We ran HSEsol on K2Se3 (space group Cmc21, orthorhombic) and found that its volume is 30 Å³ per atom. Measurements on K2Se3 (Cmc21) find a volume of 30.89 Å³/atom (diffraction).
When LuSc3(BO3)4 (space group R32) is calculated with PBE, the volume is 11 Å³ per atom.
We ran r2SCAN on ZnThN2 (space group Pna21, orthorhombic) and found that its volume is 16 Å³ per atom.
We ran r2SCAN+U on FeVF6 (space group Fm-3m, cubic) and found that its volume is 14 Å³ per atom.
We ran PBE on Li7CuO5(O2)3 (space group Cm, monoclinic) and found that its volume is 9 Å³ per atom.
When Rb3Na2Ni2F12 (space group R3m, rhombohedral) is calculated with r2SCAN+U, the volume is 15 Å³ per atom.
When Ba2HfSe4 (space group I4/mmm) is calculated with r2SCAN+rVV10, the volume is 31 Å³ per atom.
We ran PBE on Eu2CoGa7 (space group Amm2, orthorhombic) and found that its volume is 20 Å³ per atom.
When Mg2SiO4 (space group Imma, orthorhombic) is calculated with r2SCAN, the volume is 10 Å³ per atom. Experimentally, Mg2SiO4 (Pnma) has a volume of 10.37 Å³/atom (295 K, diffraction).
We ran r2SCAN on Au2MnGa (space group P4/mmm, tetragonal) and found that its volume is 17 Å³ per atom.
When ZnCo4O5 (space group I-4, tetragonal) is calculated with r2SCAN, the volume is 12 Å³ per atom.
We ran PBE on BaMnO4 (space group I41/amd, tetragonal) and found that its volume is 18 Å³ per atom. Experiment gives BaMnO4 (Pnma) a volume of 15.10 Å³/atom (diffraction).